Computed values

- SnSiO4 (space group Pmn21), (100) surface, 4.4 Å film: LDA conduction band minimum below the vacuum level 7.02 eV
- AlSb (space group F-43m), (110) surface, 6.5 Å film: HSE06+D3(BJ) conduction band minimum below the vacuum level 4.95 eV; vs experiment: electron affinity = 3.6 eV ((110) face, photoelectric threshold minus the band gap)
- α-quartz GeO2 (space group P3121), (0001) surface, 9.4 Å film: WC conduction band minimum below the vacuum level 5.45 eV
- Ge2SSe (space group No. 26), sheet, 2L: optB88-vdW (remark: doubtful) conduction band minimum below the vacuum level 3.62 eV
- Bi3SbTe6, neutral missing Te atom (VTe) (site 5 of 6) in a sheet, 20-site supercell: optB88-vdW (remark: doubtful) conduction band minimum below the vacuum level 4.53 eV
- wurtzite zinc(II) sulfide (space group No. 186), (10-10)-oriented surface, thickness t = 10.0 Å: PBE+D3 conduction band minimum below the vacuum level 3.82 eV; vs experiment: ZnS (phase not stated): electron affinity = 3.82 eV (300 K)
- GaAl4P3As2 (space group No. 44), (100)-oriented surface, thickness t = 7.9 Å: MS2 conduction band minimum below the vacuum level 4.16 eV
- TaNbO5 (space group P21/m), (010) surface, 5.7 Å film: PBEsol conduction band minimum below the vacuum level 3.92 eV
- Ga2AlAsSb2 (space group No. 156), (11-20)-oriented surface, thickness t = 4.2 Å: LDA conduction band minimum below the vacuum level 3.98 eV
- TlBS3 (space group No. 14), (010)-oriented surface, thickness t = 11.8 Å: r2SCAN+rVV10 conduction band minimum below the vacuum level 2.71 eV
- orthorhombic tin(II) selenide (space group No. 62), sheet, 2L: LDA conduction band minimum below the vacuum level 3.83 eV; vs experiment: SnSe (orthorhombic (GeS-type, Pnma)): electron affinity = 4.03 eV ((100) face, photoemission plus optical absorption)
- GeSiO4 (space group P21/c), (010) surface, 8.7 Å film: PBE0@PBE conduction band minimum below the vacuum level 4.73 eV